formula & symmetry & system & experimental value & functional & remark & result \\
\hline
AuHg3 & P63/mmc & - & - & LDA (VWN) & doubtful & density of states within about 0.2 eV of the Fermi level 0.353 states/eV per atom \\
orthorhombic Rb₄MnPd₃F₁₂ & Cmmm & - & - & r2SCAN & - & net moment 0.3 μB/atom \\
HfNb2C3 & C2/m & - & - & r2SCAN & - & calculated band gap 0.0 eV \\
orthorhombic CuO & Cmc2₁ & - & CuO (C2/c): volume = 10.11 Å³/atom (diffraction) & PBE & - & volume 12 Å³/atom \\
monoclinic InGaAl₂O₆ & Cm & uniaxial strain ∥ [100]: -3% & - & PBE & - & lattice constant a 11.88 Å; lattice constant b 3.057 Å; lattice constant c 6.181 Å; density 5.133 g/cm³; mean distance to the nearest neighbour 1.892 Å; shortest distance from Ga to its first shell of neighbours 1.880 Å \\
tetragonal ordered NaCl₀.₇₅Br₀.₂₅ & I4/mmm & - & - & r2SCAN & doubtful: it includes the strain energy of another functional's geometry & energy of formation -2.0 eV/atom \\
Mn3Ni2VO8 & C2/m & - & - & PBE+U & - & volume 11 Å³/atom \\
monoclinic ordered CdS₀.₅Se₀.₅ & Cm & - & - & HSE06@PBE & doubtful: the k-mesh, or the interpolation on it, may be too coarse & calculated band gap 1.5 eV \\
monoclinic ordered InP₀.₆₂₅As₀.₃₇₅ & Pm & uniaxial strain ∥ [100]: +1.6% & - & PET-OMAD-S (machine-learned potential) & - & energy relative to the unstrained cell 2.078 meV/atom; uniaxial stress, positive in tension 1.573 GPa \\
tetragonal K₂TaNbO₆ & P4/mmm & uniaxial strain ∥ [001]: -2.4% & - & PET-OMat-S (machine-learned potential) & without LO-TO splitting & top optical phonon 884 cm-1 \\
trigonal ReTe₂ & P3̄m1 & - & - & LAK & - & net moment 0.7 μB/atom \\
SnSSe & C2/m & - & - & PBE0@PBE & - & calculated smallest direct gap 2.352 eV \\
stishovite (SiO₂) & P4₂/mnm & sheared by +2.25% between the [110] and [001] axes & unstrained SiO2 (phase not stated): electronic permittivity = 2.3 (from n squared) & PBEsol & - & mean electronic relative permittivity 3.467 \\
tetragonal Er₄Mn₃Ga₈Ge₈ & P4/mmm & - & - & PBE & - & energy of formation -0.4 eV/atom \\
Ba2AlTaO6 & P4/mmm & - & - & PBE & - & lowest optical phonon at the zone centre (negative if imaginary) 97.94 cm⁻¹ \\
cubic Hf₃GeO₈ & P4̄3m & +2% (111) biaxial strain & - & PBE & - & mean in-plane stress, positive in tension 5.664 GPa \\
trigonal ordered Si₀.₅Ge₀.₂₅Sn₀.₂₅ & P3m1 & +1% (0001) biaxial strain & - & PBE & - & energy relative to the unstrained cell 2.182 meV/atom; mean in-plane stress, positive in tension 1.442 GPa \\
monoclinic NbTi₃O₈ & P2/m & +0.5% (010) biaxial strain & - & PBEsol & - & energy relative to the unstrained cell 0.456 meV/atom; mean in-plane stress, positive in tension 1.840 GPa \\
trigonal ordered SnS₁.₇₅Se₀.₂₅ & P3m1 & +4.5% [0001] uniaxial strain, lateral dimensions fixed & - & PBE+D3(BJ) & - & hole mass (harmonic mean over directions) 0.502 m_e; energy relative to the unstrained cell 3.346 meV/atom; uniaxial stress, positive in tension 0.994 GPa \\
orthorhombic TiVO₄ & Cmmm & - & - & AM05 & - & net moment 0.2 μB/atom \\
trigonal ordered Sn₀.₅Si₀.₅C & P3m1 & P3m1 configuration, 38% heteroatomic pairs & - & PBE+D3 & - & mean electron mass 0.40 m_e \\
rhombohedral Co₃IrSi₄ & R3 & - & - & PET-OMat-S (machine-learned potential) & - & elastic constant C44 95.68 GPa; Poisson's ratio (Hill average) 0.309; longitudinal speed of sound in a polycrystal 6.369 km/s; transverse speed of sound in a polycrystal 3.347 km/s; elastic Debye temperature 491.9 K \\
orthorhombic AlPSe₄ & I222 & - & - & PBE+D3(BJ) & - & volume 27 Å³/atom \\
ordered In₀.₅Ga₀.₅Se & - & freestanding sheet, under an in-plane biaxial strain of -1.5% & - & rev-vdW-DF2 & doubtful & electron affinity 4.7 eV \\
zinc-blende GaSb & - & - & band gap = 0.7 eV (sphalerite) & B3PW91 & - & calculated band gap 0.6 eV \\
α-CsSnI₃ & - & uniaxial strain ∥ [111]: +2.4% & - & PBE+D3+SOC & doubtful: the gap is so narrow that the bands may be crossed or inverted & calculated smallest direct gap 0.024 eV \\
cubic PdPtMn₂ & F4̄3m & - & - & AM05 & not the ground state & net moment 2.0 μB/atom \\
Pd3Ni4 & R-3m & spins ferromagnetic & - & PBE & - & volume 13 Å³/atom \\
rhombohedral MgSiN₂ & R3m & +1.5% (0001) biaxial strain & - & LDA & - & volume 11 Å³/atom \\
trigonal SnTiSSe₃ & P3m1 & - & - & r2SCAN & doubtful: the gap is so narrow that the bands may be crossed or inverted & calculated band gap 0.1 eV \\
Ta₃AlC₂ MAX phase & - & - & - & PBE & - & density of states within about 0.4 eV of the Fermi level 0.203 states/eV per atom \\
W4Mo & Fmmm & -1.5% biaxial strain in the (100) plane & - & PET-MAD-S 1.6 (machine-learned potential) & - & energy relative to the unstrained cell 9.829 meV/atom; mean in-plane stress, positive in tension -6.754 GPa \\